Calculated properties

With BLYP, we obtain for the (010) surface of VMoO5 (Cm) (3.7 Å film) a largest on-site spin moment of 0.883 μ_B.
Calculations on a neutral Cl-site vacancy in Sb3O4Cl (P2/c, #13) (32-atom host supercell) with TASK (remark: doubtful: the result may have an error that comes from the set-up or the analysis) yield a largest on-site spin moment of 0.143 μ_B.
With DFT-PBEsol, we obtain for NaRuF6 (R-3, #148) a largest on-site spin moment of 1.526 μ_B.
With LDA+U, we obtain for AmOCl (P4/nmm) a largest on-site spin moment of 5.328 μ_B.
With HISS, we obtain for a (100)-oriented K2MnI5 surface (I4mm, #107) (12.5-Å-thick slab) a largest on-site spin moment of 4.466 μ_B.
With DFT (r2SCAN), we obtain for a (010)-oriented GdSeO3Cl surface (Pnma, #62) (7.0-Å-thick slab) a largest on-site spin moment of 6.910 μ_B.
With Hartree-Fock, we obtain for angelellite (Fe4As2O11) (remark: not the ground state) a largest on-site spin moment of 4.545 μ_B. When it is measured, the ordered moment is 4.37 μB (for Fe, neutron powder diffraction).
With HISS, we obtain for YMg15C16N32 (R-3m) (remark: doubtful) a largest on-site spin moment of 0.039 μ_B.
With AK13, we obtain for Cs2MnSe2 (Ibam, #72) (remark: not the ground state) a largest on-site spin moment of 4.472 μ_B.
Calculations on V2Te3 (R-3c, #167) with hybrid DFT (HSE06) yield a largest on-site spin moment of 2.298 μ_B.
Calculations on SrMn2F6 (C2/m, #12) with hybrid DFT (HSE06) (remark: not the ground state) yield a largest on-site spin moment of 4.414 μ_B.
Calculations on TlCrBF6 (P1, #1) with optB88-vdW yield a largest on-site spin moment of 3.600 μ_B.